Computed values

PBEsol gives Ta2As3 in C2/m a formation energy from the elements of -0.39 eV per atom.
PBEsol predicts that Ge3Hf3N8 in P-6 has a mean atomic volume of 14.5 Å3/atom.
Experimentally, GaAs (F-43m) has a volume of 22.59 Å³/atom (diffraction). GFN1-xTB (tight binding) predicts that wurtzite GaAs in P6_3mc has a mean atomic volume of 24.1 Å3/atom.
r2SCAN predicts that Ba2ZnGe2O7 in P-42_1m has an average electron effective mass of 0.39 mₑ.
MACE-MPA-0+D3(BJ) (machine-learned potential) gives AlVO4 in Cmmm (remark: without LO-TO splitting) a maximum zone-center phonon frequency (no LO-TO splitting) of 768 cm⁻¹.
PBE predicts that NiPt in Pm-3m has a density of electronic states g(E) within roughly 0.2 eV on either side of the Fermi level of 1.771 states/eV per atom, an average vF of 3.057 10⁵ m/s and an E − E(CuPt-type) of 46.80 meV/atom.
PBEsol predicts that SbAlPAs in P3m1 has a min. optical phonon freq. at Γ (imag. as negative) of 35.83 cm⁻¹.
PBE predicts that YSc2In3N6 in Cm (biaxial ε∥ = -2.4%, (001) plane) has a d_max from In to its first coordination shell of 2.490 Å and a strain perpendicular to the (001) plane of 2.425 %.